{"compound": "CrO8Sc2Te", "space_group": "Cmmm, No. 65", "method": "r²SCAN and HSE06", "highest polar LO phonon frequency [cm⁻¹]": 869}
{"compound": "Ba3Mo2O9", "space_group": "R-3c, No. 167", "method": "r2SCAN meta-GGA", "calculated smallest valence-to-conduction band separation at the same k-point [eV]": 3.19}
{"compound": "Cu3Au-type Ir3Ti", "method": "PBEsol with spin–orbit coupling", "superconducting energy gap [meV]": 0.031, "London penetration length [nm]": 41, "coherence length in the superconducting state [nm]": 2500, "γ (with electron-phonon mass enhancement) [mJ/(K² mol of formula units)]": 9.0, "DOS at E_F summed over both spin channels [per eV per atom]": 0.69, "plasma frequency ω_p [eV]": 5.6}
{"compound": "BiIO2Sr", "space_group": "Cmcm, No. 63", "method": "r2SCAN meta-GGA", "vibrational Helmholtz free energy at 50 K [meV/atom]": 38, "vibrational Helmholtz free energy at 100 K [meV/atom]": 33, "vibrational Helmholtz free energy at 200 K [meV/atom]": 13, "vibrational Helmholtz free energy at 298 K [meV/atom]": -17, "vibrational Helmholtz free energy at 600 K [meV/atom]": -151, "vibrational Helmholtz free energy at 1000 K [meV/atom]": -386}
{"compound": "chalcopyrite CdGeP2", "space_group": "I-42d", "measured": "electronic permittivity 9.85 (chalcopyrite), refractive index 3.15 (chalcopyrite, at 10600 nm), size of the birefringence 0.0551 (at 850 nm, optically positive, prism)", "method": "r2SCAN meta-GGA", "electronic part of the relative permittivity (ε_el)": 10.8, "lattice contribution to the static dielectric constant": 2.39, "index of refraction (n)": 3.29, "n_max − n_min": 0.025, "sub-bandgap reflectance": 0.285, "high-frequency polarizability α_∞ [Å³ per formula unit]": 16.4}
{"compound": "Ag3F7Ti", "space_group": "R3m, No. 160", "system": "conduction electrons", "method": "r²SCAN with spin–orbit coupling", "thermoelectric power at 900 K and a carrier density of 1e+18 cm⁻³ [μV K⁻¹]": -594, "thermoelectric power at 900 K and a carrier density of 1e+19 cm⁻³ [μV K⁻¹]": -396, "thermoelectric power at 900 K and a carrier density of 1e+20 cm⁻³ [μV K⁻¹]": -206, "thermoelectric power at 900 K and a carrier density of 1e+21 cm⁻³ [μV K⁻¹]": -63}
{"compound": "CsPdAlF6", "space_group": "Pnma", "method": "r2SCAN meta-GGA", "specific heat c_v at 298 K [J/(g K)]": 0.491}
{"compound": "Nd2WO6", "space_group": "P212121", "method": "HSE06 hybrid DFT", "electronic part of the relative permittivity (ε_el)": 4.10, "index of refraction (n)": 2.03, "n_max − n_min": 0.029, "sub-bandgap reflectance": 0.115, "high-frequency polarizability α_∞ [Å³ per formula unit]": 15.6}
{"compound": "Cd3O5Si", "space_group": "P4/nmm, No. 129", "system": "conduction electrons", "method": "r²SCAN with spin–orbit coupling", "thermoelectric power at 900 K and a carrier density of 1e+18 cm⁻³ [μV K⁻¹]": -475, "thermoelectric power at 900 K and a carrier density of 1e+19 cm⁻³ [μV K⁻¹]": -280, "thermoelectric power at 900 K and a carrier density of 1e+20 cm⁻³ [μV K⁻¹]": -113}
{"compound": "As2Mo", "space_group": "C2/m, No. 12", "measured": "resistivity 190 μΩ cm (monoclinic, single crystal, 300 K, four-point ac resistivity)", "method": "r2SCAN meta-GGA", "bulk resistivity at room temperature [μΩ cm]": 61.0}
{"compound": "BC4CuN4", "space_group": "P-43m, No. 215", "method": "r2SCAN meta-GGA", "vibrational Helmholtz free energy at 50 K [meV/atom]": 115, "vibrational Helmholtz free energy at 100 K [meV/atom]": 113, "vibrational Helmholtz free energy at 200 K [meV/atom]": 102, "vibrational Helmholtz free energy at 298 K [meV/atom]": 85, "vibrational Helmholtz free energy at 600 K [meV/atom]": 1, "vibrational Helmholtz free energy at 1000 K [meV/atom]": -158}
{"compound": "PtSe4", "space_group": "P2_1/c, No. 14", "method": "r²SCAN+rVV10", "average on-site force constant of Pt [N/m]": 250, "average on-site force constant of Se [N/m]": 133}